Calculations on the (001) surface of diamond cubic Si [Fd-3m] (6.8 Å film, hydrogen-capped) with WC yield an electron affinity of 3.69 eV.

Calculations on a P_S center (site 1 of 5) in trigonal ordered ZnS0.625Se0.375 [P3m1, No. 156] (with 6.67% phosphorus) with DFT-PBEsol yield a cell parameter a of 3.851 Å, a c-axis lattice parameter of 25.34 Å, a ⟨d⟩ from the doped site to its 4 NNs of 2.296 Å and a relative change in volume per atom of 0.051 %.

With r²SCAN+D3(BJ), we obtain for Al4SbAs3 [P-43m] a harmonic mean of the directional hole effective masses of 0.242 m_0, a Hill shear modulus of 41.54 GPa, an E_VRH of 104.6 GPa, a Γ-point frequency of the computational cell's topmost phonon branch of 398.1 cm^-1, a mixing enthalpy with respect to F-43m AlAs and F-43m AlSb of 32.42 meV atom⁻¹ and a Poisson's ratio from the Hill-averaged bulk and shear moduli of 0.259.

With r²SCAN+D3(BJ), we obtain for a 2D form of trigonal MgCd2Cl6 [P-31m, No. 162] (N = 3 layers) an ionization energy of 8.29 eV.

With hybrid DFT (HSE06), we obtain for the (10-10) surface of InN (15.3-Å-thick slab) a calculated electronic band gap of 0.82 eV. In experiments on bulk InN (wurtzite, P63mc), the band gap is 0.7 eV (298 K, approximate).

Calculations on an O_i⁰ center in rock salt TaC (supercell size: 32 atoms, chemical potential limit: Ta-rich) with MACE-MPA-0 (machine-learned potential) yield an energy of formation of 2.45 eV.

With AM05, we obtain for the (010) surface of orthorhombic BaAg2SnSe4 [I222, No. 23] (7.4-Å-thick slab) a calculated electronic band gap of 1.47 eV. Experiment gives bulk BaAg2SnSe4 (I222) a band gap of 1.42 eV (298 K, diffuse reflectance).

Calculations on a neutral In vacancy (next to 1 As and 3 P) in In2PAs [R3m] (28-atom cell, from the pure elements) with MACE-MPA-0 (machine-learned potential) yield an energy of formation of 2.57 eV.